| compound | space group | case | theory | result |
|---|---|---|---|---|
| KU2S2F4 | I4/mmm, No. 139 | (110) face | r2SCAN | ionization potential 3.9 eV |
| Ca2MoH6 | Fm-3m, No. 225 | - | r2SCAN | density 2.95 g/cm³; energy above competing phases 71 meV/atom; cohesive energy 3.02 eV/atom |
| K4NaCuO3 | Immm, No. 71 | - | r²SCAN+rVV10 | shear modulus 14 GPa; Young's modulus 38 GPa |
| Cd2GeS4 | I-4 | - | r2SCAN | net magnetic moment 0.0 μB per atom |
| NaYSiO4 | Pnma, No. 62 | - | PBEsol ΔSCF, scaled to measurement | estimated energy of Ce³⁺'s lowest 4f-5d absorption 3.50 eV |
| Mg2Sc2Zr6C3N7 | P-3m1 | - | r2SCAN | bulk modulus 200 GPa |
| CuScTi10O22 | C2/m | - | r²SCAN+U | shear modulus 47 GPa; Young's modulus 129 GPa |
| Lu2Y2C3 | I-4, No. 82 | - | r²SCAN+rVV10 | density 8.18 g/cm³; energy above competing phases 31 meV/atom; cohesive energy 6.32 eV/atom |
| CuRu2O6 | Immm, No. 71 | - | r²SCAN+U | formation energy -1.0 eV per atom |
| Cr2GeC | R-3m | (10-17) surface | r2SCAN | surface energy 1.6 J/m² |
| SnB2O4 | Pbcn | - | r2SCAN | formation energy -2.2 eV per atom |
| SbSeBr | Pnma, No. 62 | (001) face | r²SCAN+D4 | surface energy 0.2 J/m² |